Calculated properties

NbMoTe<sub>4</sub>, 2D sheet / PBE / density of states within about 0.2 eV of the Fermi energy 0.733 states/eV per atom
ThTi2O6 [C2/m], +3% uniaxial strain along [001], other dimensions held / LAK (remark: doubtful) / average electron effective mass 2.11 m0
Ca<sub>2</sub>CoVO<sub>6</sub> [Cm, no. 8] / PBE+U / lattice parameter along the a axis 10.01 Å / unit-cell edge length b 5.307 Å / c-axis length 4.828 Å / lattice parameter β (conventional cell) 107.4 deg
Na<sub>2</sub>PtGeO<sub>4</sub> [P-3m1, no. 164], on the lattice of Na2NiGeO4 / PBEsol / density of states within about 0.2 eV of the Fermi energy 0.440 states/eV per atom
VFe<sub>5</sub>Sn<sub>2</sub>Ge<sub>2</sub> [Cm, no. 8] / PBE / density of states within about 0.2 eV of the Fermi energy 0.555 states/eV per atom / spin polarization P close to the Fermi level 13.05 % / maximum local spin moment 2.276 μ_B
1T-HfSe2 [P-3m1], -1.5% biaxial strain in the (0001) plane / CHGNet 0.3.0+D3(BJ) (machine-learned potential) / volume per atom 23.5 Å^3/atom
KBiZrTiO₆ [Cm, monoclinic] / PBE / hole conductivity effective mass (directional harmonic mean) 0.979 m0
PbTiO<sub>2</sub>Se [P4/mmm, no. 123], on the lattice of PbTiO2S / r2SCAN (remark: doubtful) / density of states within about 0.2 eV of the Fermi energy 0.056 states/eV per atom
SnZnTe2 [P-6m2] / rVV10 / ΔH<sub>f</sub> -0.15 eV/atom
Cs<sub>2</sub>PtI<sub>6</sub> (cesium platinum iodide) [Fm-3m, no. 225], +2.4% biaxial strain in the (001) plane / HSE06@PBE / calculated E<sub>g</sub> (direct) 1.311 eV [measured: unstrained Cs2PtI6 (Fm-3m): band gap 1.3 eV (powder, experimental gap)]
ordered NbAs<sub>0.5</sub>P<sub>0.5</sub> [Cm, no. 8] / PET-OMAD-S (machine-learned potential) / volume per atom 16.4 Å^3/atom
PdInSn [Amm2, no. 38] / PET-OMat-S (machine-learned potential) / ΔH<sub>f</sub> -0.33 eV/atom
AlCl₃ [C2/m, no. 12], under 1 GPa / HSE06@PBE / calculated E<sub>g</sub> (direct) 6.586 eV
BaSrHf2O6 [Cmmm], +1.5% uniaxial strain along [100], other dimensions held / PBEsol / strain energy E<sub>s</sub> 2.722 meV/atom / σ<sub>uniaxial</sub> (tensile > 0) 4.359 GPa
Na<sub>2</sub>CdSnO<sub>4</sub> [P-6m2, no. 187] / r2SCAN (remark: doubtful: it includes the strain energy of another functional's geometry) / ΔH<sub>f</sub> -1.55 eV/atom
Hf5S6Se4 [Cm] / PBE+D3(BJ) (remark: doubtful) / average electron effective mass 0.52 m0
VMoN2 [P63/mmc], on the lattice of CrMoN2 / AM05 / density of states within about 0.2 eV of the Fermi energy 0.281 states/eV per atom
ordered PbTi<sub>0.5</sub>Zr<sub>0.5</sub>O<sub>3</sub> [P4/mcc, no. 124] / PBE+U / hole conductivity effective mass (directional harmonic mean) 0.486 m0
cubic AlV<sub>2</sub>O<sub>4</sub>, started as Fd-3m / LDA (remark: doubtful: it includes the strain energy of another functional's geometry) / ΔH<sub>f</sub> -2.62 eV/atom
tetragonal tungsten disilicide [I4/mmm, no. 139], +1% uniaxial strain along [001] / PET-OMat-S (machine-learned potential) / strain energy E<sub>s</sub> 1.801 meV/atom / σ<sub>uniaxial</sub> (tensile > 0) 4.235 GPa
NbMoSe<sub>3</sub>S [P3m1, no. 156] / LDA / calculated E<sub>gap</sub> 0.00 eV
Na2NiO2 [Immm], +1% uniaxial strain along [100] / PBEsol / lowest Γ-point phonon frequency excluding acoustic modes (imaginary reported as negative) 140.3 cm-1
Mn<sub>3</sub>Sn [I4/mmm, no. 139] / PBEsol / density of states within about 0.2 eV of the Fermi energy 0.621 states/eV per atom / ⟨v<sub>F</sub>⟩ 2.576 10⁵ m/s / spin polarization P close to the Fermi level -65.99 % / maximum local spin moment 3.064 μ_B [measured: Mn3Sn (P63/mmc): ordered moment 2.54 μB (single crystal, for Mn, single-crystal neutron diffraction at 300 K)]
Ge<sub>5</sub>Sn [P3m1, no. 156] / PBEsol / ρ 5.369 g/cm^3 / mean nearest-neighbour distance 2.489 Å / lattice parameter along the a axis 4.124 Å / c-axis length 10.12 Å / average Sn-site bond length (4 nearest neighbors) 2.594 Å
WHfO4 [Cmmm], on the lattice of WTiO4 / RPBE / density of states within about 0.2 eV of the Fermi energy 0.592 states/eV per atom
In (indium) [I4/mmm, no. 139] / PBEsol / density of states within about 0.2 eV of the Fermi energy 0.464 states/eV per atom / ⟨v<sub>F</sub>⟩ 14.71 10⁵ m/s / G<sub>H</sub> 4.44 GPa / VRH Young's modulus 12.87 GPa / C<sub>11</sub> 47.00 GPa / C<sub>12</sub> 38.85 GPa [measured: shear modulus 3.68 GPa (A6), Young's modulus 10.8 GPa (annealed), C11 45.4 GPa (body-centered tetragonal, single crystal, 298 K, adiabatic), C12 40 GPa (single crystal)]
Hf2Ni2Al [P4/mbm], +0.8% biaxial strain in the (001) plane / PBEsol / density of states within about 0.2 eV of the Fermi energy 0.628 states/eV per atom
HfZr3O8 [P-4m2], -0.8% biaxial strain in the (001) plane / PW91 / hole conductivity effective mass (directional harmonic mean) 1.232 m0 / strain energy E<sub>s</sub> 2.494 meV/atom / half-trace of the in-plane stress tensor (compression negative) -4.399 GPa
CaCl<sub>2</sub> (calcium chloride) [Fm-3m, no. 225], +1% biaxial strain in the (001) plane / PBE+D4 / calculated E<sub>g</sub> (direct) 4.792 eV [measured: unstrained CaCl2 (Pnnm): band gap 10.5 eV (single crystal, XPS and quantum yield)]
AlGa3N4 [P-43m] / LDA / hole conductivity effective mass (directional harmonic mean) 0.480 m0
ordered Nb<sub>0.5</sub>Ta<sub>0.5</sub> [Cmmm, no. 65], on the lattice of NbMo / PBEsol / density of states within about 0.2 eV of the Fermi energy 1.270 states/eV per atom / ⟨v<sub>F</sub>⟩ 5.849 10⁵ m/s
Tc<sub>2</sub>Al [I4/mmm, no. 139] / r2SCAN / density of states within about 0.2 eV of the Fermi energy 0.531 states/eV per atom / ⟨v<sub>F</sub>⟩ 4.412 10⁵ m/s